DFT results

crystal	symmetry	lab value	method	remark	result
ScPd	Pm-3m	-	MACE-MPA-0 (machine-learned potential)	-	shear modulus (Hill average) 33.28 GPa; Young's modulus (Hill average) 89.83 GPa; elastic constant C11 132.6 GPa; elastic constant C12 82.94 GPa; elastic constant C44 40.49 GPa; Poisson's ratio (Hill average) 0.349
tetragonal MoW2GeSi5	I4mm	-	PET-MAD-S 1.6 (machine-learned potential)	-	shear modulus (Hill average) 168.2 GPa; Young's modulus (Hill average) 390.9 GPa; elastic constant C11 354.1 GPa; elastic constant C12 110.8 GPa; elastic constant C13 89.33 GPa; elastic constant C33 454.4 GPa
orthorhombic AgHf2	Cmcm	-	PET-OMat-S (machine-learned potential)	-	shear modulus (Hill average) 35.02 GPa; Young's modulus (Hill average) 94.44 GPa; highest zone-centre vibration of the computed cell 155.0 cm⁻¹; energy relative to the I4/mmm order 206.8 meV/atom
hexagonal ordered Si0.5Ge0.5	P6_3/mmc	-	PET-MAD-S 1.6 (machine-learned potential)	-	shear modulus (Hill average) 32.68 GPa; Young's modulus (Hill average) 86.79 GPa; energy relative to the I-4m2 structure 489.2 meV/atom; Poisson's ratio (Hill average) 0.328; longitudinal speed of sound in a polycrystal 5.204 km/s; transverse speed of sound in a polycrystal 2.633 km/s
hexagonal BiGaFe3Mn3	P-6m2	-	PET-OMat-S (machine-learned potential)	-	shear modulus (Hill average) 40.99 GPa; Young's modulus (Hill average) 101.3 GPa; elastic constant C11 116.9 GPa; elastic constant C12 58.73 GPa; elastic constant C13 19.48 GPa; elastic constant C33 146.1 GPa
wurtzite InN	P63mc	C12 104 GPa (298 K); InN (P63mc): C11 225 GPa (film, grazing-incidence inelastic x-ray scattering), C13 108 GPa (film, grazing-incidence inelastic x-ray scattering), C33 265 GPa (film, grazing-incidence inelastic x-ray scattering)	optB88-vdW	doubtful	shear modulus (Hill average) 50.03 GPa; Young's modulus (Hill average) 132.0 GPa; elastic constant C11 194.6 GPa; elastic constant C12 95.27 GPa; elastic constant C13 76.66 GPa; elastic constant C33 206.1 GPa
Cu2ScGaO4	Imm2	-	SevenNet-0 (machine-learned potential)	-	shear modulus (Hill average) 41.89 GPa; Young's modulus (Hill average) 114.0 GPa; Poisson's ratio (Hill average) 0.361; longitudinal speed of sound in a polycrystal 6.106 km/s; transverse speed of sound in a polycrystal 2.848 km/s; elastic Debye temperature 413.7 K
rhombohedral ordered Hg0.5Zn0.5Te	R3m	-	LDA	doubtful	shear modulus (Hill average) 18.09 GPa; Young's modulus (Hill average) 48.36 GPa; elastic constant C11 75.94 GPa; elastic constant C12 37.73 GPa; elastic constant C13 33.14 GPa; elastic constant C33 85.54 GPa